Computed values

Q: What does HSE06 give for LaGeNO2 (I212121)?
A: The calculated band gap is 1.11 eV.

Q: What does PBEsol give for CoNiCu intermetallic (P3m1, No. 156)?
A: The bare c-axis plasma frequency ω_p,c is 6.052 eV, the (ρλ)_avg over directions is 6.140 10⁻¹⁶ Ω m², the in-plane ρλ product is 5.649 10⁻¹⁶ Ω m² and the ρ_0λ along c is 7.434 10⁻¹⁶ Ω m².

Task: estimate the PBE result for YIn2Ga9N12 (yttrium indium gallium nitride) (P1, No. 1).
Answer: electron band mass 0.13 mₑ

Task: estimate the SCAN result for CsNaSe (cesium sodium selenide) (F-43m, No. 216).
Answer: electron band mass 0.32 mₑ

Q: What does PBEsol give for rock salt CTi (at a pressure of 10 GPa)?
A: The mean atomic volume is 9.6 Å3/atom.
Experimentally, CTi (Fm-3m) at ambient pressure has a volume of 10.13 Å³/atom (diffraction).

Q: What does r2SCAN+D3(BJ) give for FeO4 (iron oxide) (C2/c, No. 15) (remark: doubtful)?
A: The harmonic average of the effective mass of holes over crystal directions is 2.821 mₑ.

Q: What does PET-MAD-S 1.6 (machine-learned potential) give for orthorhombic GeS (remark: doubtful: it includes the strain energy of another functional's geometry)?
A: The E_form is -0.26 eV per atom.
When it is measured, the formation enthalpy is -69 kJ/mol, or -0.358 eV/atom (298 K).

Q: What does HSE06 give for Br2ClCuNa2 (P3m1, No. 156)?
A: The calculated direct band gap is 3.397 eV.

Task: estimate the PBEsol result for ScInGaN3 (scandium indium gallium nitride) (P3m1, No. 156).
Answer: mean atomic volume 11.1 Å3/atom

Q: What does r2SCAN give for BeTeO4 (I-4) (+1.8% shear strain between [100] and [001])?
A: The total (electronic + ionic) dielectric constant is 5.2.

Task: estimate the LDA result for cubic SrZrO3 (Pm-3m).
Answer: mean atomic volume 13.8 Å3/atom
Experiment gives SrZrO3 (Pnma) a volume of 13.79 Å³/atom (diffraction).

Task: estimate the SevenNet-0 (machine-learned potential) result for NaAgS (sodium silver sulfide) (Pnma, No. 62).
Answer: E_form -0.54 eV per atom